DFT results

[GLLB-SC] SnGe2SeTe2 [P3m1], (11-20) surface, 8.4 Å film: calculated minimum direct energy gap = 1.452 eV
[DFT-HSE06] NaCl-type CdS (110), 13.3 Å thin film: calculated minimum direct energy gap = 0.845 eV; vs experimental value: bulk CdS (P63mc): band gap = 2.42 eV
[HSE06@PBE] tetragonal BTaO4 [I4_1/amd]: calculated minimum direct energy gap = 5.671 eV
[HSE06@PBE] wurtzite GaAs (10-10), 14.1 Å thin film: calculated minimum direct energy gap = 1.243 eV; vs experimental value: bulk GaAs (F-43m): band gap = 1.4 eV (300 K)